Compound  Space group  Functional  Remark  Result  observed
Pb3S2Se  P-3m1, No. 164  DFT (LDA)  doubtful  shear modulus (VRH average) 34.16 GPa; modulus of elasticity (Hill average) 86.51 GPa; elastic constant C11 105.6 GPa; elastic constant C12 31.64 GPa; elastic constant C13 48.38 GPa; elastic constant C33 87.10 GPa  -
Nb2O5  Pbam, No. 55  MACE-MPA-0 (machine-learned potential)  -  shear modulus (VRH average) 20.26 GPa; modulus of elasticity (Hill average) 51.34 GPa  Nb2O5 (P2/m): shear modulus = 58.5 GPa (polycrystal, 295 K, sonic resonance); Nb2O5 (phase not stated): Young's modulus = 150 GPa (ceramic, 293 K, hot pressed, approximate value)
PtPdSi2  Pmc21  PET-OMAD-S (machine-learned potential)  -  shear modulus (VRH average) 59.79 GPa; modulus of elasticity (Hill average) 160.6 GPa  -
PbZrSn2O8  Cmm2, No. 35  SevenNet-0+D3(BJ) (machine-learned potential)  -  shear modulus (VRH average) 69.58 GPa; modulus of elasticity (Hill average) 183.3 GPa; Γ-point frequency of the computational cell's topmost phonon branch 697.9 cm⁻¹; enthalpy of mixing ΔH_mix from the Cmmm end members PbSn3O8 and PbZr3O8 8.488 meV per atom  -
CoAuSi2  Pmc21, No. 26  PET-OMat-S (machine-learned potential)  -  shear modulus (VRH average) 50.22 GPa; modulus of elasticity (Hill average) 134.3 GPa  -
SrCaSn2O6  Fm-3m  MACE-MPA-0 (machine-learned potential)  -  shear modulus (VRH average) 84.65 GPa; modulus of elasticity (Hill average) 212.8 GPa; Γ-point frequency of the computational cell's topmost phonon branch 799.0 cm⁻¹; Poisson's ratio (Hill) 0.257; longitudinal sound velocity v_l (polycrystalline) 6.793 km/s; shear sound speed (polycrystalline) 3.887 km/s  -
MgCdGe2As4  I-4  PET-OMat-S (machine-learned potential)  -  shear modulus (VRH average) 25.81 GPa; modulus of elasticity (Hill average) 66.09 GPa; Γ-point frequency of the computational cell's topmost phonon branch 277.7 cm⁻¹; enthalpy of mixing ΔH_mix from the I-42d end members CdGeAs2 and MgGeAs2 -0.903 meV per atom; Poisson's ratio (Hill) 0.280; longitudinal sound velocity v_l (polycrystalline) 4.263 km/s  -
RuCoNiAl  F-43m, No. 216  PET-OMat-S (machine-learned potential)  -  shear modulus (VRH average) 64.73 GPa; modulus of elasticity (Hill average) 174.2 GPa; elastic constant C11 215.9 GPa; elastic constant C12 174.3 GPa; elastic constant C44 131.8 GPa; Poisson's ratio (Hill) 0.346  -
face-centered cubic Pt  -  SevenNet-0 (machine-learned potential)  -  shear modulus (VRH average) 47.03 GPa; modulus of elasticity (Hill average) 132.8 GPa; elastic constant C11 279.9 GPa; elastic constant C12 236.8 GPa; elastic constant C44 78.77 GPa; Poisson's ratio (Hill) 0.412  shear modulus = 60.9 GPa (fcc, 298 K, annealed), Young's modulus = 168 GPa (isotropic), C11 = 347 GPa (cubic, single crystal, 298 K), C12 = 251 GPa (fcc), C44 = 76.5 GPa (fcc), Poisson's ratio = 0.3961 (298 K, quasi-isotropic)
Fe3Rh3SiGe2  P-6, No. 174  SevenNet-l3i5 (machine-learned potential)  -  shear modulus (VRH average) 40.96 GPa; modulus of elasticity (Hill average) 113.7 GPa; Γ-point frequency of the computational cell's topmost phonon branch 336.9 cm⁻¹; Poisson's ratio (Hill) 0.388; longitudinal sound velocity v_l (polycrystalline) 5.150 km/s; shear sound speed (polycrystalline) 2.205 km/s  -
Nb3Zr2N5  C2/m  SevenNet-0 (machine-learned potential)  -  shear modulus (VRH average) 80.21 GPa; modulus of elasticity (Hill average) 219.4 GPa; Γ-point frequency of the computational cell's topmost phonon branch 490.1 cm⁻¹; Poisson's ratio (Hill) 0.367; longitudinal sound velocity v_l (polycrystalline) 7.088 km/s; shear sound speed (polycrystalline) 3.245 km/s  -
defect chalcopyrite ZnAl2Se4  -  DFT (LDA)  -  shear modulus (VRH average) 28.74 GPa; modulus of elasticity (Hill average) 71.78 GPa; elastic constant C11 70.38 GPa; elastic constant C12 33.79 GPa; elastic constant C13 36.98 GPa; elastic constant C33 72.82 GPa  -
Hg4Te3S  P-43m, No. 215  DFT (PBEsol)  doubtful  shear modulus (VRH average) 9.37 GPa; modulus of elasticity (Hill average) 26.30 GPa; Poisson's ratio (Hill) 0.403; longitudinal sound velocity v_l (polycrystalline) 2.713 km/s; shear sound speed (polycrystalline) 1.093 km/s; elastic Debye temperature θ_D 115.8 K  -
Sn2Si9Ge  Fmm2  PET-MAD-S 1.6 (machine-learned potential)  -  shear modulus (VRH average) 35.94 GPa; modulus of elasticity (Hill average) 92.17 GPa; Γ-point frequency of the computational cell's topmost phonon branch 473.7 cm⁻¹; enthalpy of mixing ΔH_mix from the Fmm2 end members SnSi3 and Si3Ge 4.943 meV per atom; Poisson's ratio (Hill) 0.282; Vickers hardness predicted by an empirical model 5.427 GPa  -
NaLiAg6I8  F-43m, No. 216  PET-OMAD-S (machine-learned potential)  -  shear modulus (VRH average) 4.23 GPa; modulus of elasticity (Hill average) 12.01 GPa; Γ-point frequency of the computational cell's topmost phonon branch 246.8 cm⁻¹; enthalpy of mixing ΔH_mix from the P-43m end members LiAg3I4 and NaAg3I4 3.397 meV per atom  -
Al2InGaN2As2  Cmm2, No. 35  MACE-MPA-0 (machine-learned potential)  doubtful: it relaxed to a cell whose proportions differ from the given one's by over 8%  shear modulus (VRH average) 27.41 GPa; modulus of elasticity (Hill average) 74.57 GPa; Γ-point frequency of the computational cell's topmost phonon branch 588.3 cm⁻¹  -
Cd2AsCl  P3m1, No. 156  DFT (PBEsol)  doubtful  shear modulus (VRH average) 6.90 GPa; modulus of elasticity (Hill average) 19.33 GPa; elastic constant C11 60.34 GPa; elastic constant C12 50.69 GPa; elastic constant C13 18.69 GPa; elastic constant C33 31.55 GPa  -
Li8Se3S  Pm-3m  MACE-MPA-0 (machine-learned potential)  -  shear modulus (VRH average) 27.59 GPa; modulus of elasticity (Hill average) 65.04 GPa; Γ-point frequency of the computational cell's topmost phonon branch 421.2 cm⁻¹; enthalpy of mixing ΔH_mix from the Fm-3m end members Li2S and Li2Se 6.781 meV per atom; Poisson's ratio (Hill) 0.178; longitudinal sound velocity v_l (polycrystalline) 5.278 km/s  -
InGaSb2  P3m1, No. 156  MACE-MPA-0 (machine-learned potential)  -  shear modulus (VRH average) 21.80 GPa; modulus of elasticity (Hill average) 56.20 GPa; elastic constant C11 74.74 GPa; elastic constant C12 34.59 GPa; elastic constant C13 23.81 GPa; elastic constant C33 85.83 GPa  -
AlIn5P3As3  Pm, No. 6  PET-OMAD-S (machine-learned potential)  -  shear modulus (VRH average) 28.96 GPa; modulus of elasticity (Hill average) 75.04 GPa; Γ-point frequency of the computational cell's topmost phonon branch 343.4 cm⁻¹; enthalpy of mixing ΔH_mix from the Pm end members In2PAs and Al2PAs 9.101 meV per atom; Poisson's ratio (Hill) 0.296; Vickers hardness predicted by an empirical model 4.373 GPa  -
MgPb7S8  P2/m, No. 10  PET-OMAD-S (machine-learned potential)  -  shear modulus (VRH average) 26.54 GPa; modulus of elasticity (Hill average) 68.38 GPa; Poisson's ratio (Hill) 0.288  -
CdMg3O4  Amm2, No. 38  MACE-MPA-0 (machine-learned potential)  -  shear modulus (VRH average) 30.91 GPa; modulus of elasticity (Hill average) 83.18 GPa; Γ-point frequency of the computational cell's topmost phonon branch 567.3 cm⁻¹; Poisson's ratio (Hill) 0.346; longitudinal sound velocity v_l (polycrystalline) 5.938 km/s; shear sound speed (polycrystalline) 2.884 km/s  -
MgZnCl4  C2/m, No. 12  PBE+D3(BJ)  -  shear modulus (VRH average) 12.56 GPa; modulus of elasticity (Hill average) 32.06 GPa; Poisson's ratio (Hill) 0.276  -
PbSnI4  R-3m, No. 166  PBE+D3(BJ)  -  shear modulus (VRH average) 6.71 GPa; modulus of elasticity (Hill average) 17.31 GPa; elastic constant C11 25.55 GPa; elastic constant C12 9.73 GPa  -